## Ag2SbF8 [C2/m, #12]
rev-vdW-DF2 results
density of states within about 0.4 eV of the Fermi energy: 0.275 states/eV per atom

## MoRu2 [C2/m, #12], uniaxially strained by +1% along [100]
r2SCAN meta-GGA results
volume per atom: 14.3 Å³ per atom

## CsRbSrH4 [Cmcm, #63], lattice fixed to that of CsRbCaH4
PET-OMat-S (machine-learned potential) results
incompressibility: 24 GPa

## ordered Nb0.75Ta0.25Ru [P4/mmm, #123]
MACE-MPA-0 (machine-learned potential) results
incompressibility: 190 GPa

## CuZrP2 [P4/nmm, #129]
AM05 results
volume per atom: 14.6 Å³ per atom

## CoPd2PtNi4 [P4/mmm, #123]
DFT (PBEsol) results
lowest Γ-point phonon frequency excluding acoustic modes (imaginary reported as negative): 108.2 cm-1

## TaP [I4_1md, #109], -1.5% equibiaxial strain in (100)
vdW-DF-cx results
volume per atom: 15.4 Å³ per atom

## AgAlO2 [P63/mmc], +3.6% shear strain between [11-20] and [1-100]
rMGGAC results
calculated minimum direct energy gap: 3.166 eV

## Hf3PdCoAuAl3 [P-6, #174]
PET-OMat-S (machine-learned potential) results
C44: 84.74 GPa
Poisson's ratio ν_H in the Hill approximation: 0.320
longitudinal acoustic velocity (polycrystalline average): 4.434 km s⁻¹
polycrystalline transverse sound velocity: 2.282 km s⁻¹
Debye temperature from elastic constants: 294.6 K

## BaLa4Y4 [I4/mmm, #139]
vdW-DF3-opt2 results
ΔE_f: 0.09 eV atom⁻¹

## HfMo2Si3C6 [P3m1, #156]
PET-OMat-S (machine-learned potential) results
volume per atom: 12.2 Å³ per atom

## La2WO6 [Pmn21]
rev-vdW-DF2 results
hole effective mass (harmonic mean over directions): 3.692 mₑ

## Pt2In [P6_3/mmc, #194], +2% equibiaxial strain in (0001)
MACE-MPA-0 (machine-learned potential) results
strain-induced change in total energy: 14.16 meV atom⁻¹
mean in-plane normal stress in the tension-positive convention: 6.276 GPa

## CH7Ga3O [P-1, #2], under an applied pressure of 1.5 GPa
DD-r2SCANH results
calculated minimum direct energy gap: 4.508 eV

## AuAg2Bi4 [C2/m, #12]
DFT (PBEsol) results
mean first-shell distance ⟨R⟩ for the Bi site: 3.100 Å

## SrB2PtO6 [R-3, #148], -1.2% equibiaxial strain in (0001)
mBJ results
calculated minimum direct energy gap: 3.483 eV

## Ca2TiSnPN3 [Pm, #6]
r2SCAN meta-GGA results
theoretical density: 4.440 g/cm3
mean distance to the closest neighbouring atom: 2.198 Å
unit-cell parameter a: 6.162 Å
b-axis lattice constant: 3.302 Å
c-axis lattice parameter: 6.300 Å
β (conventional cell): 111.1 deg

## orthorhombic AgCNS
r2SCAN meta-GGA results
volume per atom: 20.0 Å³ per atom
expt.: volume 20.16 Å³/atom (diffraction)

## InAl3As4 [Pc]
sX-LDA results
calculated bandgap: 1.72 eV

## TiS [P-6m2, #187], under an applied pressure of 16 GPa
DFT (PBEsol) results
volume per atom: 13.1 Å³ per atom
expt.: TiS (R-3m) at ambient pressure: volume 14.86 Å³/atom (diffraction)

## PbMgS2 [P3m1, #156], under an applied pressure of 2 GPa
DFT (PBEsol) results
volume per atom: 26.5 Å³ per atom

## RhPt5Al4 [P4/mmm]
RPA@r2SCAN results
ΔE_f: -0.78 eV atom⁻¹

## ordered Cs0.5Na0.5Br [P4/nmm, #129], +1.5% equibiaxial strain in (001)
r2SCAN meta-GGA results
electron band mass: 0.37 mₑ

## Co2PtNiN [P4/mmm, #123], under an applied pressure of 10 GPa
SevenNet-0 (machine-learned potential) results
volume per atom: 10.2 Å³ per atom